## Mn3ZnC in Pm-3m, no. 221, +1.2% biaxial strain parallel to (110)
HSE results
lowest zone-centre optic mode frequency (negative when imaginary): 132.2 1/cm

## Y2B3C in Imm2
r²SCAN results
remark: doubtful: the cell and its end members may not have kept one structure
excess enthalpy over a mechanical mixture of P6/mmm YB2 and P6/mmm YC2: -64.99 meV atom⁻¹

## CeCuGe in P6_3/mmc, no. 194
HSE results
calculated band-gap energy: 0.00 eV

## FeSi-type RuSi in P213
GAM results
remark: without LO-TO splitting
highest Γ-point phonon frequency: 475 1/cm

## Ta4AlGe in I422, no. 97
HSE results
remark: without LO-TO splitting
highest Γ-point phonon frequency: 429 1/cm

## SiCl3 in R-3, no. 148, at 8 GPa
PBEsol+D3 results
lowest zone-centre optic mode frequency (negative when imaginary): 69.43 1/cm

## HfGaSi in Imma, no. 74
SG4 results
density of electronic states g(E) within roughly 0.2 eV on either side of the Fermi level: 0.583 states/eV per atom

## MoNi3Zn2 in P4/mmm, no. 123
HSE results
remark: doubtful: it includes the strain energy of another functional's geometry
formation enthalpy: -0.12 eV/atom

## Ta3AlC2 in P63/mmc, +1% uniaxial strain along [1-100]
r²SCAN results
density of electronic states g(E) within roughly 0.4 eV on either side of the Fermi level: 0.181 states/eV per atom
elastic strain energy: 1.637 meV atom⁻¹
uniaxial stress σ (positive in tension): 3.973 GPa

## chalcopyrite CdSnAs2 in I-42d, no. 122, +1.6% biaxial strain parallel to (110)
N12 results
elastic strain energy: 4.094 meV atom⁻¹
direction-averaged in-plane stress σ_ip (positive for tension): 1.548 GPa

## ZnP2 in P6_3/mmc, no. 194
r²SCAN results
bulk modulus B: 86 GPa
observed: ZnP2 (P43212): bulk modulus 62.91 GPa (listed as experimental)

## CaPbTe2 in P4/mmm, no. 123
r²SCAN results
directionally averaged hole effective mass (harmonic mean): 0.143 m₀

## L12 TaIr3, at 8 GPa
LDA results
lowest zone-centre optic mode frequency (negative when imaginary): 139.9 1/cm

## Be2Ti in P6/mmm, no. 191
HSE results
calculated band-gap energy: 0.00 eV
observed: Be2Ti (Fd-3m): band gap 0 eV (a metal, no gap)

## Y2PtAg in Amm2, no. 38
HSE results
V/N: 23.4 Å³ per atom

## KHgBiF6 in P-6, no. 174
SevenNet-l3i5 (machine-learned potential) results
lowest zone-centre optic mode frequency (negative when imaginary): 12.59 1/cm

## CdSb2 in Pna2_1, no. 33
rev-vdW-DF2 results
V/N: 37.4 Å³ per atom

## CaAg2La in Immm
LDA results
density of electronic states g(E) within roughly 0.4 eV on either side of the Fermi level: 0.716 states/eV per atom

## Pt2Al in Cmc2_1, no. 36
r²SCAN results
remark: without LO-TO splitting
highest Γ-point phonon frequency: 359 1/cm

## RuB in I41md
MN15-L results
density of electronic states g(E) within roughly 0.2 eV on either side of the Fermi level: 0.586 states/eV per atom
mean Fermi velocity ⟨v_F⟩: 3.360 10⁵ m/s

## Sc2Zn3Al in Cm
r2SCAN+SOC results
density of electronic states g(E) within roughly 0.2 eV on either side of the Fermi level: 0.645 states/eV per atom

## HfV2Si6 in C222
PET-OMat-S (machine-learned potential) results
formation enthalpy: -0.42 eV/atom

## Ca4SiGeO8 in F222, no. 22
HSE results
volumetric mass density: 3.392 g/cm³
mean distance to the closest neighbouring atom: 1.872 Å
unit-cell parameter a: 6.243 Å
b lattice parameter: 9.991 Å
lattice parameter c: 12.21 Å
average distance from Ca to its 6 nearest neighbors: 2.391 Å

## CaMgIn in P4/nmm
PET-OMat-S (machine-learned potential) results
elastic stiffness constant C11: 37.09 GPa
elastic stiffness constant C12: 38.09 GPa
elastic stiffness constant C13: 22.47 GPa
elastic stiffness constant C33: 55.41 GPa
elastic stiffness constant C44: 19.89 GPa

## Sn4SiGe5 in R3m, no. 160, at 2 GPa
r²SCAN results
remark: without LO-TO splitting
highest Γ-point phonon frequency: 379 1/cm

## ScGaZnO4 in R3m, no. 160, +0.75% biaxial strain parallel to (0001)
HISS results
calculated minimum direct energy gap: 5.160 eV

## Mg4ZnCd3Ga4 in P-43m, no. 215
PET-OMAD-S (machine-learned potential) results
formation enthalpy: 0.00 eV/atom

## GaAl3As3Sb in P3m1, no. 156, (0001) plane strained biaxially by +2.4%, remaining dimensions unchanged
B1WC results
calculated minimum direct energy gap: 0.833 eV
elastic strain energy: 13.72 meV atom⁻¹
direction-averaged in-plane stress σ_ip (positive for tension): 3.729 GPa

## CaPbCdO2Br2 in Cm, no. 8
GGA-PBEsol results
ε(0): 18.2

## LaAuO2 in R-3m, no. 166, +1.5% biaxial strain parallel to (0001)
BLYP results
lowest zone-centre optic mode frequency (negative when imaginary): 75.33 1/cm

## CsC2N2Br in R-3m, no. 166
WC results
V/N: 33.7 Å³ per atom

## CoNiRu4 in P4/mmm, no. 123
MACE-MPA-0 (machine-learned potential) results
lowest zone-centre optic mode frequency (negative when imaginary): 86.57 1/cm